Calculated properties

## TiSi (Cmmm), at 7.5 GPa
DFT (PBEsol) results
unit cell dimension a: 3.584 Å
unit-cell edge length b: 3.999 Å
cell parameter along the c axis: 3.750 Å
mass density: 4.692 g/cc
mean nearest-neighbour (NN) spacing: 2.594 Å
min. Si–1NN distance: 2.594 Å
observed: TiSi (Pnma) at ambient pressure: density 4.21 g/cm³ (X-ray)

## KHF2 (I4/mcm), -1.2% biaxial strain in the (110) plane
PET-OMAD-S (machine-learned potential) results
volume per atom: 13.1 Å^3/atom
observed: unstrained KHF2 (I4/mcm): volume 13.68 Å³/atom (diffraction)

## Hf3GeO8 (Cmmm), at 12 GPa
r2SCAN meta-GGA results
longest O–X distance (X = first-shell neighbor): 2.513 Å
volume strain εV: -4.084 %

## TiNbN2 (I41/amd)
DFT (PBEsol) results
unit cell dimension a: 4.300 Å
cell parameter along the c axis: 8.594 Å
mass density: 7.056 g/cc
mean nearest-neighbour (NN) spacing: 2.117 Å

## GeTe (P63/mmc)
LAK results
theoretical bandgap energy: 0.00 eV
observed: GeTe (amorphous): optical gap 0.7 eV (298 K, Tauc extrapolation, optical absorption)

## ScTi3C4 (Cmmm), +3% biaxial strain in the (010) plane
DFT (PBEsol) results
volume per atom: 10.9 Å^3/atom

## PbSiS3 (R3c), +2% uniaxial strain along [0001], other dimensions held
DFT (PBEsol) results
mean nearest-neighbour (NN) spacing: 2.218 Å
min. S–1NN distance: 2.048 Å
longest S–X distance (X = first-shell neighbor): 2.048 Å

## rhombohedral KNbO3 (R3m)
DFT (PBEsol) results
volume per atom: 12.8 Å^3/atom
observed: KNbO3 (P4mm): volume 12.98 Å³/atom (diffraction)

## Fe2Pt3Ni3 (Cmmm), at 20 GPa
WC results
mean density of states in a window of roughly ±0.2 eV centred on EF: 0.834 states/eV per atom
spin polarization around the Fermi energy: -51.97 %
maximum local spin moment: 2.938 μB

## Si5GeSb8 (Pm)
DFT (PBEsol) results
mass density: 4.464 g/cc
mean nearest-neighbour (NN) spacing: 2.624 Å
unit cell dimension a: 10.80 Å
unit-cell edge length b: 4.323 Å
cell parameter along the c axis: 10.82 Å
angle between the a and c axes of the conventional cell: 119.1 deg

## Co3Ni2Si10 (C2/m), -3% uniaxial strain along [100], other dimensions held
r2SCAN meta-GGA results
mean nearest-neighbour (NN) spacing: 2.259 Å
min. Co–1NN distance: 2.249 Å
longest Co–X distance (X = first-shell neighbor): 2.305 Å

## Tm2VIr5C2 (P4/mbm)
DFT (PBE) results
unit cell dimension a: 9.274 Å
cell parameter along the c axis: 3.295 Å

## ScCu3Ga2O6 (C2/m)
DFT (PBEsol) results
compression modulus: 158 GPa

## AuMnSi (F-43m)
DFT (PBE) results
formation energy: 0.04 eV atom⁻¹

## TaTi3Si4 (Pmmm), -0.5% biaxial strain in the (100) plane
DFT (PBE) results
volume per atom: 14.9 Å^3/atom

## CdPtH6 (R-3m)
PBE+D3(BJ) results
CBM effective mass: 0.33 mₑ